Computed values

## TiAl (R-3m)
DFT (PBE) results
density of states within about 0.2 eV of the Fermi level: 1.118 states/eV per atom
mean Fermi velocity: 2.788 10⁵ m/s

## SnHfSiO6 (P2), -1% strain applied along the [010] axis
DFT (r2SCAN) results
remark: doubtful: it includes the strain energy of another functional's geometry
energy relative to the unstrained cell: 0.241 meV/atom

## demicheleite-(I) (bismuth sulfide iodide) (Pnma), +3% strain applied along the [010] axis
PET-OMAD-S+D3(BJ) (machine-learned potential) results
volume: 27 Å³ per atom
experiment: unstrained BiSI (Pnma): volume 29.62 Å³/atom (diffraction)

## IrNiGeSi (P21/m)
DFT (PBE) results
formation energy: -0.5 eV per atom

## ZrTiN2 (P4/mmm)
MACE-MPA-0 (machine-learned potential) results
volume: 11 Å³ per atom

## double perovskite Ca2TiSiO6, under biaxial strain of +4.5% in the (001) plane
rigid-ion Morse (force field) results
energy relative to the unstrained cell: 28.91 meV/atom
mean in-plane stress, positive in tension: 9.247 GPa

## TlGaSeTe (Fmmm)
DFT (PBE) results
hole mass (harmonic mean over directions): 0.508 m_e

## Na2CoNiO4 (P-3m1)
SevenNet-0 (machine-learned potential) results
remark: without LO-TO splitting
highest zone-center phonon: 416 cm⁻¹

## LiCuZr4Sb6 (I-42m), -2% strain applied along the [110] axis
DFT (PBEsol) results
lattice constant a: 5.506 Å
lattice constant c: 17.14 Å
density: 7.455 g/cm³
mean distance to the nearest neighbour: 2.852 Å
shortest distance from Li to its first shell of neighbours: 2.754 Å
longest distance from Li to its first shell of neighbours: 3.061 Å

## HfSn3O8 (Pmmm), shear strain of +0.75% between the [100] and [001] directions
rev-vdW-DF2 results
electron effective mass: 0.23 electron masses

## cubic perovskite PTO, starting symmetry: Pmmm
DFT (PBE) results
formation energy: -2.3 eV per atom
experiment: PbTiO3 (macedonite, P4mm): formation enthalpy -2.4847 eV/atom (298.15 K)

## Pt3Ni5Si4 (P3m1)
PET-OMat-S (machine-learned potential) results
volume: 13 Å³ per atom

## Hf2ZrTiO8 (P-42m), +1.5% biaxial (001) strain at constant perpendicular cell length
DFT (PBEsol) results
mean distance to the nearest neighbour: 2.000 Å
shortest distance from Zr to its first shell of neighbours: 2.091 Å
longest distance from Zr to its first shell of neighbours: 2.374 Å

## SbGaSe2Te, 2D sheet
DFT (PBEsol) results
work function: 5.4 eV

## bcc vanadium
PET-MAD-S 1.6 (machine-learned potential) results
longitudinal speed of sound in a polycrystal: 4.964 km/s
transverse speed of sound in a polycrystal: 1.987 km/s
elastic Debye temperature: 281.7 K
experiment: longitudinal speed of sound 6 km/s (polycrystal, 293 K), transverse speed of sound 2805 m/s (bcc, polycrystal), Debye temperature 383 K (A2)

## Sr2ZrSnO6 (I4/m)
DFT (PBE) results
remark: doubtful: it includes the strain energy of another functional's geometry
formation energy: -2.7 eV per atom

## layered cesium antimony iodide, under biaxial strain of +0.8% in the (0001) plane
HSE06@PBE results
calculated smallest direct gap: 2.036 eV

## Gd7Ni5In6Ge3 (P-6)
PBE+U results
magnetic moment: 2.4 μB per atom

## W2Re2S5Se3 (P3m1)
PBE+D3(BJ) results
formation energy: -0.5 eV per atom

## Ca3SiS (P3m1)
DFT (PBE) results
calculated band gap: 0.8 eV

## InAl3P2As2 (Pm), under biaxial strain of +2.4% in the (001) plane
PBE+D3(BJ) results
remark: doubtful
electron effective mass: 0.27 electron masses

## VNbO4 (P-42_1m)
PW91 results
density of states within about 0.4 eV of the Fermi level: 0.343 states/eV per atom
spin polarisation near the Fermi level: 85.74 %
largest spin moment on one atom: 1.612 μB

## calcite-type zinc carbonate, +3% biaxial (10-10) strain at constant perpendicular cell length
DFT (PBEsol) results
calculated smallest direct gap: 4.318 eV

## SrCaTi2O6 (Imm2)
rSCAN results
remark: doubtful: it includes the strain energy of another functional's geometry
formation energy: -3.5 eV per atom